Formula & Space group & Case & Method & Remark & Result & measured \\
\hline
PbBiO₂Cl & No. 63 & - & PBE & - & lattice constant a 5.704 Å; lattice constant b 12.69 Å; lattice constant c 5.645 Å; density 7.860 g/cm³; mean distance to the nearest neighbour 2.505 Å; shortest distance from Bi to its first shell of neighbours 2.247 Å & a = 5.627, b = 12.425, c = 5.575 Å (diffraction, on the paper's own axes), density 8.16 g/cm³ (perite) \\
SrBaTi₂O₆ & No. 123 & +2% isotropic strain within the (001) plane & PBEsol & doubtful & hole mass (harmonic mean over directions) 1.213 m_e; energy relative to the unstrained cell 10.62 meV/atom & - \\
W₆PtAl & No. 200 & - & r2SCAN & - & density of states within about 0.2 eV of the Fermi level 0.396 states/eV per atom & - \\
A15 Mo₃Os & No. 223 & -2.4% isotropic strain within the (001) plane & PBEsol & - & density 13.56 g/cm³; mean distance to the nearest neighbour 2.506 Å; shortest distance from Os to its first shell of neighbours 2.698 Å; longest distance from Os to its first shell of neighbours 2.789 Å; strain normal to the (001) plane 1.860 % & unstrained Mo3Os (Pm-3n): density 13.1 g/cm³ (approximate) \\
Bi2S3 & - & sheet & PBEsol+D3(BJ) & - & electron affinity 5.26 eV & - \\
KLaCrO₄ & No. 67 & - & PBE+U & - & volume 14.2 Å³ per atom & - \\
GaAlAsSb & No. 156 & -1% isotropic strain within the (0001) plane & mBJ & - & calculated band gap 1.02 eV & - \\
LiBeAs & No. 129 & ε = +2% along [100], all other strain components zero & WC & - & mean electron mass 0.30 electron masses & - \\
rock-salt ZnO & Fm-3m & - & PBE & - & shear modulus (Hill average) 60.29 GPa; Young's modulus (Hill average) 161.1 GPa; elastic constant C11 215.4 GPa; elastic constant C12 137.6 GPa; elastic constant C44 80.89 GPa & ZnO (P63mc): shear modulus 47 GPa; ZnO (wurtzite, P63mc): Young's modulus 126 GPa (single crystal, average computed from measured stiffnesses) \\
InLiO & P4/mmm & - & r2SCAN & - & density 5.753 g/cm³; mean distance to the nearest neighbour 2.151 Å; lattice constant a 2.983 Å; lattice constant c 4.469 Å; mean distance from the Li site to its 2 nearest neighbours 2.109 Å & - \\
CdTe & - & - & PET-OMAD-S+D3(BJ) (machine-learned potential) & - & bulk modulus 45 GPa & bulk modulus 42.4 GPa \\
PbTiN2 & P3m1 & - & PET-MAD-S 1.6+D3(BJ) (machine-learned potential) & without LO-TO splitting & top optical phonon 750 cm⁻¹ & - \\
Au₃NiSn₄ & No. 51 & - & MACE-MPA-0 (machine-learned potential) & - & lowest optical phonon at the zone centre (negative if imaginary) 20.19 cm⁻¹ & - \\
WMoO₅ & No. 38 & - & PBEsol & - & density of states within about 0.2 eV of the Fermi level 0.303 states/eV per atom & - \\
Cs₂Rb₂Cl₃Br & No. 99 & -0.8% isotropic strain within the (100) plane & B3LYP & - & calculated band gap 6.18 eV & - \\
SnCO₄ & No. 82 & - & PBE & - & density 4.101 g/cm³; mean distance to the nearest neighbour 1.504 Å; lattice constant a 4.842 Å; lattice constant c 6.725 Å; mean distance from the C site to its 4 nearest neighbours 1.404 Å & - \\
MoSe2 & - & sheet, +2% uniaxial strain in its plane, at right angles to a shortest lattice vector, other dimensions held & HSE06 & - & calculated band gap 1.93 eV & - \\
body-centered cubic Au & - & - & RPBE & doubtful & density of states within about 0.2 eV of the Fermi level 0.296 states/eV per atom & - \\
Sn₂Si₄CGe₅ & No. 1 & - & PET-OMAD-S (machine-learned potential) & - & volume 21.1 Å³ per atom & - \\
CdZnTe2 & P3m1 & - & GLLB-SC & - & mean electron mass 0.09 electron masses & - \\
TiGe2O6 & C2 & - & r2SCAN & doubtful & hole mass (harmonic mean over directions) 4.222 m_e & - \\
2H-WSe₂ & - & - & vdW-DF-C09 & - & volume 20.3 Å³ per atom & volume 20.26 Å³/atom (diffraction) \\
HfMo & No. 221 & - & r2SCAN & - & volume 18.1 Å³ per atom & - \\
GaBNP & No. 187 & - & r²SCAN+D3(BJ) & - & lattice constant a 3.189 Å; lattice constant c 7.166 Å; density 3.304 g/cm³; mean distance to the nearest neighbour 1.841 Å & - \\
MoCr₂BiO₈ & No. 12 & - & PBE+U & - & volume 12.7 Å³ per atom & - \\
WMo₃Se₈ & No. 187 & - & PBE+D3(BJ) & - & lowest optical phonon at the zone centre (negative if imaginary) 19.59 cm⁻¹ & - \\
In₃GaPSb₃ & No. 25 & - & PET-MAD-S 1.6 (machine-learned potential) & - & lowest optical phonon at the zone centre (negative if imaginary) 37.48 cm⁻¹ & - \\
InB₃P₂Sb₂ & No. 6 & - & MACE-MPA-0 (machine-learned potential) & - & bulk modulus 59 GPa & - \\
RuCo₂NiSi₈ & No. 8 & under 8 GPa pressure & PBEsol & - & volume 12.7 Å³ per atom & - \\
MgZnO2 & P3m1 & - & PBEsol & - & energy of formation -2.06 eV per atom & - \\
Nb₃VC₃Si & No. 156 & - & LDA & - & density of states within about 0.4 eV of the Fermi level 0.502 states/eV per atom & - \\
ZnNSe₃ & No. 12 & - & PBE+D3(BJ) & - & mean distance from the Se site to its first shell of neighbours 1.876 Å & - \\